MgNi2V2O8 (No. 64) by r²SCAN -> volume per atom 10.7 Å^3/atom
CuAu3Ga2Al2Te8 (No. 10) by r²SCAN -> volume per atom 30.5 Å^3/atom
NiAlO2 (No. 12), double counting: following, bands: r2scan, kelvin: 600 by r2SCAN+DMFT at 600 K, paramagnetic, with an assumed rate for phonons -> DMFT resistivity at 600 K 222 micro-ohm cm
BiRhO3 (No. 62) by r²SCAN -> net magnetic moment μ 0.00 Bohr magnetons per atom
BaGe2Te5 (No. 227) by r2SCAN+rVV10 -> net magnetic moment μ 0.00 Bohr magnetons per atom
Cu5Zn4Al (No. 164) by r²SCAN -> charge-current spin polarization Pj (majority spin positive) 0.00 %, minimum plasma frequency over all directions 5.85 eV, free-carrier plasma frequency along the direction where it is highest 7.95 eV, ρλ product 10.2 10⁻¹⁶ Ω m², resistivity × electron MFP, best axis 8.8 10⁻¹⁶ Ω m², ρλ along the worst axis 15.4 10⁻¹⁶ Ω m²
Mg2Be4CO4 (No. 139) by r²SCAN -> volume per atom 8.2 Å^3/atom
HgCd2Te2Se (No. 36) by r2SCAN+rVV10 -> volume per atom 32.6 Å^3/atom
CuBO2 (No. 119) by r²SCAN -> D_calc 5.21 g/cm³, energy relative to competing phases 178 meV atom⁻¹, atomization energy per atom 5.59 eV per atom
DyAl2C2 (P-3m1) by r²SCAN -> polarization-dependent reflectance difference (555 nm) 44 points
Pb2O3 (No. 62), temperature: 300 by Boltzmann equation in r2SCAN -> isotropic average of the lattice thermal conductivity tensor at room temperature (Boltzmann transport, r2SCAN meta-GGA) 1.91 W/m-K, lattice thermal conductivity along the least conductive direction at room temperature (r2SCAN) 1.30 W/m-K, κph anisotropy (most conductive over least conductive direction) at room temperature in r2SCAN 2.4, mode-averaged phonon linewidth normalized by frequency at room temperature with the r2SCAN meta-GGA 5.3 %, coherence fraction κC/(κP + κC) at room temperature from r2SCAN BTE calculations 13.98 %
K7PuB48 (No. 221) by r²SCAN -> theoretical bandgap 0.00 eV
SrTeO3 (No. 58) by r2SCANh -> theoretical bandgap 4.42 eV
K6AlO3 (No. 2) by r²SCAN -> average interband ε2 from 800 to 2500 nm 6.2, mean absorption cross section per unit volume of a small sphere in water at wavelengths from 700 to 1350 nm 66.3 μm² per μm³, mean absorption cross section per unit volume of a small sphere in water at wavelengths from 400 to 700 nm 6.2 μm² per μm³
CuAmO2 (No. 166) by r2SCAN+U -> formation energy from the elements -2.26 eV per atom
Si2Te3 (No. 8), (011) slab by r²SCAN -> E_surf 0.16 J/m²
Lu2CrTh3O12 (No. 111) by r²SCAN -> net magnetic moment μ 0.00 Bohr magnetons per atom
Ag2SeO3 (No. 14) by DD-RSH-CAM with spin-orbit coupling -> theoretical bandgap 4.50 eV; vs expt.: band gap = 3.72 eV (powder, diffuse reflectance)
CrN (P-6m2), (11-22) surface by r²SCAN -> electron work function 3.73 eV
Na2ZnB6 (No. 123) by r²SCAN -> D_calc 2.51 g/cm³, energy relative to competing phases 58 meV atom⁻¹, atomization energy per atom 4.58 eV per atom, total density of states (TDOS) at EF 0.13 per eV per atom
MoS2 (No. 194) by HSE06+D3 (remark: with a line 76% as strong at 409 cm⁻¹) -> ω of the strongest Raman mode in HSE06 441 1/cm
K5MnZrTaO5F6 (No. 129) by r2SCAN+U+rVV10 -> site magnetic moment (max.) 4.14 μB, μ_0M_s 0.00 T, energy gain of the FM state over the most stable alternative spin configuration -33 meV per magnetic atom
KBa2HfTe5 (Cmcm) by r2SCAN+rVV10, for the best-conducting or the mean polarisation -> ħω at interband Im ε = 1 (best-conducting or mean polarization) 0.48 eV, Epl of the lowest plasmon mode (best-conducting or average polarization) 1.81 eV
LaYO3 (No. 148) by HSE06 -> theoretical minimum direct energy gap 5.92 eV, D_calc 5.74 g/cm³
Sc4GaS3 (I4/mmm) by r²SCAN -> line resistivity at 8 nm linewidth and 300 K (square cross-section, r2SCAN with any spin-orbit coupling correction) 50.4 micro-ohm cm, Drude relaxation time at room temperature (r2SCAN, with any spin-orbit correction) 18.1 fs, r2SCAN Ziman electron-phonon resistivity at 77 K, SOC-corrected where applicable 2.32 micro-ohm cm, Drude plasma frequency calculated with r2SCAN 3.39 eV, temperature coefficient of the phonon-limited resistivity at room temperature (r2SCAN, with any spin-orbit correction) 0.391 % per K, resistivity anisotropy ρ_max/ρ_min (r2SCAN, with any spin-orbit correction) 1.03
LiAgSe (No. 166) by r2SCAN with spin-orbit coupling -> E_inv (r2SCAN, negative for inverted bands) -0.07 eV
Zr2CoNiGeSb (No. 160), (11-20) slab, non-spin-polarized by r²SCAN -> IP 3.99 eV
TaNiGa (Pnma) by r²SCAN -> bulk elastic modulus 205 GPa
Ti4C2ON (No. 166), (01-15) slab by r²SCAN -> electron work function 3.35 eV
SrV2O5 (No. 59) by r2SCAN+U -> site magnetic moment (max.) 0.71 μB, μ_0M_s 0.00 T, energy gain of the FM state over the most stable alternative spin configuration -16 meV per magnetic atom
KDy2CuO4 (No. 10) by r2SCAN+U -> D_calc 6.50 g/cm³, energy relative to competing phases 77 meV atom⁻¹
La4Gd4Cu4ZrTiO20 (P-1) by r2SCAN+U -> bulk elastic modulus 143 GPa